Computed values

With r²SCAN + spin-orbit coupling, we obtain for conduction electrons in Ag2HgSiSe2S2 in C2, no. 5 (remark: The undoped crystal's own electrons and holes change the coefficient by 10 μV/K or more up to 10¹⁸ per cm³ at 900 K, and the second set's often at heavier doping and lower temperature too. Those values hang on the gap, and on giving electrons and holes the same relaxation time. r2SCAN usually makes a gap too narrow. HSE06 gives these bands a gap of 1.25 eV) a S at carrier concentration 1e+18 cm⁻³ and T = 900 K of -310 μV K⁻¹, a S at carrier concentration 1e+19 cm⁻³ and T = 900 K of -239 μV K⁻¹ and a S at carrier concentration 1e+20 cm⁻³ and T = 900 K of -116 μV K⁻¹.
With r2SCAN meta-GGA, we obtain for ThOSe in P4/nmm, no. 129 (remark: without LO-TO splitting) an ω_max(Γ) of 446 cm^-1.
Calculations on La2NiGaO6 in C2/m, no. 12 with r²SCAN+U (remark: has imaginary modes) yield a maximum imaginary frequency in the phonon spectrum (given as negative) of -34 cm^-1 and an upper limit of the phonon spectrum of 702 cm^-1.
With r²SCAN+rVV10, we obtain for Cu2HgSiTe3Se in Cm, no. 8 an enthalpy of formation of -0.17 eV/atom.
With r²SCAN+rVV10, we obtain for Li2Sn(OH)6·2H2O in P21/c, no. 14 an enthalpy of formation of -1.40 eV/atom.
With HSE06 + spin-orbit coupling, we obtain for CaAgAs in P-62m, no. 189 an intrinsic electrical conductivity in the a direction divided by the relaxation time at 300 K of 0.31 ×10¹⁸ per Ω m s, an intrinsic electrical conductivity in the a direction divided by the relaxation time at 600 K of 1.1 ×10¹⁸ per Ω m s, an intrinsic electrical conductivity in the a direction divided by the relaxation time at 900 K of 2.0 ×10¹⁸ per Ω m s, a σc/τ (undoped, 300 K) of 1.2 ×10¹⁸ per Ω m s, a σc/τ (undoped, 600 K) of 3.6 ×10¹⁸ per Ω m s and a σc/τ (undoped, 900 K) of 5.7 ×10¹⁸ per Ω m s.
Calculations on SrCaZnP2 in Cmc21, no. 36 with r2SCAN meta-GGA yield a largest component of the Pockels tensor of 0.85 pm/V, a largest EO figure of merit n³r of 20.4 pm/V and a highest n³r normalized by the relative permittivity in the field direction of 1.24 pm/V.
With HSE06 + spin-orbit coupling, we obtain for conduction electrons in BaMg2Bi2 in P-3m1, no. 164 a S at carrier concentration 1e+18 cm⁻³ and T = 600 K of -560 μV K⁻¹, a S at carrier concentration 1e+19 cm⁻³ and T = 600 K of -396 μV K⁻¹, a S at carrier concentration 1e+20 cm⁻³ and T = 600 K of -214 μV K⁻¹ and a S at carrier concentration 1e+21 cm⁻³ and T = 600 K of -73 μV K⁻¹.
With r2SCAN meta-GGA, we obtain for Sr2GeS8O28 in P21/c an electron Fröhlich coupling constant of 8.39 and an effective longitudinal optical phonon frequency of 49 meV.
With r2SCAN meta-GGA, we obtain for LiScP2O7 in P21, no. 4 (T = 600 K) a lattice contribution to the thermal conductivity along a within one grain of size 100 nm of 1.7 W/(m K), a κL along b in a single 100 nm grain of 1.7 W/(m K) and a single-grain lattice thermal conductivity κl (c axis, 100 nm grain) of 1.7 W/(m K).
Calculations on Si5O(PO4)6 in R-3, no. 148 with r2SCAN meta-GGA yield an elastic compliance sum S11 + S12 at 0 K of 6.76 1/TPa, an elastic compliance S13 at 0 K of -1.91 1/TPa and an elastic compliance S33 at 0 K of 5.73 1/TPa.
With r2SCAN meta-GGA, we obtain for BaC2O2N2 in R-3c, no. 167 (T = 600 K) a phonon frequency below which 50% of the heat is carried for a grain size of 100 nm of 44 cm^-1 and a phonon frequency below which 90% of the heat is carried for a grain size of 100 nm of 119 cm^-1.
With r2SCAN meta-GGA, we obtain for CuCrS2 in R3m, no. 160 a √⟨u_c²⟩ of Cu at 298 K of 0.079 Å, a root mean square atomic displacement (Cu, ⊥ c, 298 K) of 0.148 Å, a √⟨u_c²⟩ of Cr at 298 K of 0.073 Å, a root mean square atomic displacement (Cr, ⊥ c, 298 K) of 0.074 Å, a √⟨u_c²⟩ of S at 298 K of 0.078 Å and a root mean square atomic displacement (S, ⊥ c, 298 K) of 0.078 Å.
Calculations on Cu4ZrTe4 in I-42m, no. 121 with r²SCAN+rVV10 and r²SCAN yield a frequency of the strongest Raman-active phonon of 201 cm^-1, a percentage share of the strongest Raman line in the spectrum's area of 47, an absolute Raman scattering efficiency of the strongest line of 9400 ×10⁻⁹ per cm per sr, a spectrally integrated Raman efficiency (all bands) of 20000 ×10⁻⁹ per cm per sr and an average electronic permittivity εel of 10.35.
With HSE06 + spin-orbit coupling, we obtain for hole transport in 2H-WS2 a S at carrier concentration 1e+18 cm⁻³ and T = 600 K of 519 μV K⁻¹, a S at carrier concentration 1e+19 cm⁻³ and T = 600 K of 323 μV K⁻¹, a S at carrier concentration 1e+20 cm⁻³ and T = 600 K of 149 μV K⁻¹ and a S at carrier concentration 1e+21 cm⁻³ and T = 600 K of 60 μV K⁻¹.
Calculations on Ca3Cu3(AsO4)4 in P21/c, no. 14 with r2SCAN meta-GGA (remark: without LO-TO splitting) yield an ω_max(Γ) of 914 cm^-1.
With r2SCAN meta-GGA, we obtain for Ca5Si3 in I4/mcm, no. 140 a ΔVZP/V_static of 0.57 % of volume, an equilibrium volume at 300 K of 27.34 Å^3/atom, a density ρ at T = 300 K of 2.16 g/cc, a bulk modulus without zero-point or thermal effects of 43 GPa, a K(T = 0 K) of 42 GPa and a K(T = 300 K) of 41 GPa. As measured, it has a volume of 27.13 Å³/atom (diffraction) and a density of 2.22 g/cm³ (Cr5B3 type, single crystal, X-ray density).
With r2SCAN meta-GGA, we obtain for KSi2N3 in Cmc21, no. 36 an rms vibrational amplitude of potassium along a single axis at T = 298 K of 0.073 Å, an rms vibrational amplitude of silicon along a single axis at T = 298 K of 0.050 Å and an rms vibrational amplitude of nitrogen along a single axis at T = 298 K of 0.062 Å.
With HSE06 + spin-orbit coupling, we obtain for conduction electrons in beta-BaCu4S3 a S at carrier concentration 1e+18 cm⁻³ and T = 900 K of -479 μV K⁻¹, a S at carrier concentration 1e+19 cm⁻³ and T = 900 K of -317 μV K⁻¹ and a S at carrier concentration 1e+20 cm⁻³ and T = 900 K of -143 μV K⁻¹.
Calculations on Th2N2Se in P-3m1 (at 300 K) with r2SCAN meta-GGA yield a κL,a of 19 W/(m K), a κL,b of 19 W/(m K) and a lattice thermal conductivity κl in the c direction of 8.0 W/(m K).
With r²SCAN + spin-orbit coupling, we obtain for hole transport in GeB4O7 in Pmn21, no. 31 a (PF/τ)_max (300 K) of 7.8 ×10¹⁰ W/(m K² s), a (PF/τ)_max (600 K) of 26 ×10¹⁰ W/(m K² s) and a (PF/τ)_max (900 K) of 40 ×10¹⁰ W/(m K² s).
Calculations on the XPS Ni 2p signal of δ-NiIn in Pm-3m, no. 221 (reference: NiAl, in space group 221) with r2SCAN meta-GGA yield a binding energy EB (EF = 0) of 852.22 eV, a ΔBE of -0.58 eV, a core-level shift excluding final-state screening of -0.59 eV and a screening correction to the initial-state core-level shift of 0.01 eV.
With HSE06 hybrid DFT, we obtain for Sm3GaO6 in Cmc21, no. 36 a high-frequency relative permittivity of 3.76, a refractive index n of 1.94, a birefringence of 0.031, a below-bandgap Fresnel reflectance of 0.102 and an electronic polarizability αe of 16.3 Å³ per formula unit.
Calculations on hole transport in ordered Ba0.8Sr0.2O in I4/m, no. 87 with r²SCAN + spin-orbit coupling yield a S at carrier concentration 1e+18 cm⁻³ and T = 300 K of 614 μV K⁻¹, a S at carrier concentration 1e+19 cm⁻³ and T = 300 K of 417 μV K⁻¹, a S at carrier concentration 1e+20 cm⁻³ and T = 300 K of 232 μV K⁻¹ and a S at carrier concentration 1e+21 cm⁻³ and T = 300 K of 100 μV K⁻¹.